DFT results

PET-OMat-S (machine-learned potential) predicts that molybdenum mononitride (P6$_3$/mmc) (under 3 GPa pressure) has a V/N of 10.0 Å³/atom. Experiment gives MoN (P63mc) at ambient pressure a volume of 10.01 Å³/atom (diffraction).
HSE06+D3(BJ) predicts that zirconium triselenide (P2$_1$/m) (-3% biaxial strain parallel to (001)) has a V/N of 21.4 Å³/atom. Measurements on unstrained ZrSe3 (P21/m) find a volume of 23.74 Å³/atom (diffraction).
r²SCAN gives LuInB$_2$O$_6$ (R-3) a V/N of 10.9 Å³/atom.
GGA-PBEsol predicts that LiCdAlTe$_3$ (Cm) has a V/N of 30.8 Å³/atom.
r²SCAN predicts that Gd$_3$GaO$_6$ (R3) has a V/N of 13.5 Å³/atom. In the lab, Gd3GaO6 (Cmc21) shows a volume of 13.89 Å³/atom (diffraction).
PET-MAD-S 1.6 (machine-learned potential) gives Ta$_3$NbAs$_4$P$_4$ (P1) a V/N of 17.1 Å³/atom.
r²SCAN gives NbVRh$_4$Sn$_2$ (Cmmm) (remark: not the ground state) a V/N of 15.7 Å³/atom.
r²SCAN predicts that NaLiIn$_2$O$_4$ (I-4) has a V/N of 14.3 Å³/atom.
r²SCAN+D3(BJ) gives BePbSb$_2$ (I-42d) (+2% biaxial strain parallel to (100)) a V/N of 29.5 Å³/atom.
r²SCAN gives ScInSe$_2$ (P6$_3$/mmc) (+2% biaxial strain parallel to (0001)) a V/N of 26.1 Å³/atom.
GGA-PBEsol predicts that Sc$_2$InYN$_4$ (C2/m) has a V/N of 12.3 Å³/atom.
r²SCAN gives Ir$_2$In$_2$B (C2/m) a V/N of 15.9 Å³/atom.
r²SCAN+rVV10 predicts that aluminium selenide (R-3m) has a V/N of 21.6 Å³/atom. In the lab, Al2Se3 (Cc) shows a volume of 24.63 Å³/atom (diffraction).
TM gives Hf$_3$AuCu$_2$ (P4/mmm) a V/N of 17.2 Å³/atom.
optB86b-vdW gives Cu$_2$P (Fm-3m) a V/N of 13.6 Å³/atom.
LDA gives MgCd$_2$HgSe$_4$ (I-42m) (+1.2% biaxial strain parallel to (001)) a V/N of 27.4 Å³/atom.